In2SeS (space group P3m1), sheet, 3 layers
functional: HSE06@PBE
calculated smallest direct gap: 1.588 eV

RuIr (space group P4/mmm), (110) surface, 9.5 Å film
functional: GGA-PBE
surface energy: 3.35 J/m2

R8 germanium
functional: DFT-LDA
density of states within about 0.4 eV of the Fermi level: 0.175 states/eV per atom

In3GaAs4 (space group Amm2), neutral As vacancy (next to 1 Ga and 3 In), 32-atom cell
functional: GGA-PBE
remark: doubtful
net spin moment of the cell: 0.256 μB
largest spin moment on one atom: 0.026 μB

tantalum monosulfide (TaS) (space group P-6m2, no. 187), (11-20) face, film thickness 8.2 Å
functional: GGA-PBE
work function: 3.97 eV

TaMoO4 (space group Pm), sheet, 1 layer
functional: GGA-PBE
density of states within about 0.2 eV of the Fermi level: 0.310 states/eV per atom

iridium oxide (IrO2) (space group P4_2/mnm, no. 136), (100) face, film thickness 4.5 Å
functional: GGA-PBE
work function: 5.88 eV

CdInAlO4(11-20) surface (space group R3m, no. 160), film thickness 6.7 Å
functional: PW91
electron affinity: 4.81 eV

Ta2Nb3WC6 (space group C2/m), (100) surface, 4.7 Å film
functional: GGA-PBEsol
density of states within about 0.2 eV of the Fermi level: 0.616 states/eV per atom

Al2PAs (space group Pmn2_1, no. 31)
functional: WC
remark: doubtful
hole mass (harmonic mean over directions): 0.442 m_e

PtSn4(001) surface (space group Ccce, no. 68), film thickness 6.5 Å
functional: r²SCAN
calculated band gap: 0.00 eV
measured: bulk PtSn4 (orthorhombic PtSn4 type, Ccce): band gap = 0 eV (metallic, no gap)

rhombohedral graphite (carbon) (space group R-3m, no. 166), sheet, 4-layer stack
functional: rev-vdW-DF2
cleavage energy: 0.39 J/m2

WSiC2 (space group P6_3mc, no. 186), neutral C vacancy (VC) (3-fold site), supercell of 32 atoms
functional: GGA-PBEsol
density of states within about 0.4 eV of the Fermi level: 0.422 states/eV per atom

SnGe3Te4 (space group Cm)
functional: PET-MAD-S 1.6 (machine-learned potential)
formation energy: -0.09 eV/atom

cubic tantalum carbide
functional: LAK
remark: doubtful
density of states within about 0.4 eV of the Fermi level: 0.286 states/eV per atom

ScAlO3 (space group R3c)
functional: GGA-PBEsol
lattice constant a: 5.070 Å
lattice constant c: 13.14 Å
density: 4.085 g/cm³
mean distance to the nearest neighbour: 1.913 Å
mean distance from Al to its 6 nearest neighbours: 1.921 Å
measured: ScAlO3 (perovskite, Pnma): density = 4.28 g/cm³